First-principles data

With r2SCAN, we obtain for Ba3WO6 (Fm-3m) (remark: elastically unstable) an elastic constant (C11) of 221 GPa, an elastic constant (C12) of 43.5 GPa and an elastic constant (C44) of -41.7 GPa.
Experiment gives InN (P63mc) a C12 of 104 GPa (298 K). Experiment gives InN (P63mc) a C11 of 225 GPa (film, grazing-incidence inelastic x-ray scattering), a C13 of 108 GPa (film, grazing-incidence inelastic x-ray scattering), a C33 of 265 GPa (film, grazing-incidence inelastic x-ray scattering) and a C44 of 55 GPa (film, grazing-incidence inelastic x-ray scattering). With r2SCAN, we obtain for InN an elastic constant (C11) of 224 GPa, an elastic constant (C12) of 110 GPa, an elastic constant (C13) of 91.5 GPa, an elastic constant (C33) of 227 GPa and an elastic constant (C44) of 50.8 GPa.
With r2SCAN, we obtain for Cu₉H₂O₂₀P₄ (P1̄, #2) an elastic constant (C11) of 247 GPa, an elastic constant (C12) of 80.6 GPa, an elastic constant (C13) of 80.5 GPa, an elastic constant (C22) of 162 GPa, an elastic constant (C23) of 70.3 GPa and an elastic constant (C33) of 142 GPa.
With r2SCAN, we obtain for AuCu3-type LuPd₃ an elastic constant (C11) of 194 GPa, an elastic constant (C12) of 126 GPa and an elastic constant (C44) of 81.3 GPa.
Calculations on C₂GeHf₃ (P6₃/mmc, #194) with r2SCAN yield an elastic constant (C11) of 358 GPa, an elastic constant (C12) of 96.1 GPa, an elastic constant (C13) of 106 GPa, an elastic constant (C33) of 333 GPa and an elastic constant (C44) of 137 GPa.
Calculations on Cu₂HfS₂Se (C2/m, #12) with r2SCAN yield an elastic constant (C44) of 15.2 GPa, an elastic constant (C55) of 25.5 GPa, an elastic constant (C66) of 23.0 GPa, an elastic constant (C15) of 21.2 GPa, an elastic constant (C25) of 10.9 GPa and an elastic constant (C35) of 13.3 GPa.
With r2SCAN, we obtain for Sr2ZnCoO2S2 (P3m1) an elastic constant (C11) of 122 GPa, an elastic constant (C12) of 54.5 GPa, an elastic constant (C13) of 47.8 GPa, an elastic constant (C33) of 96.6 GPa, an elastic constant (C44) of 37.2 GPa and an elastic constant (C14) of -0.4 GPa.
With r2SCAN+rVV10, we obtain for La₈Sb₃Sn₃ (C2, #5) an elastic constant (C11) of 88.7 GPa, an elastic constant (C12) of 28.7 GPa, an elastic constant (C13) of 40.8 GPa, an elastic constant (C22) of 101 GPa, an elastic constant (C23) of 28.4 GPa and an elastic constant (C33) of 88.5 GPa.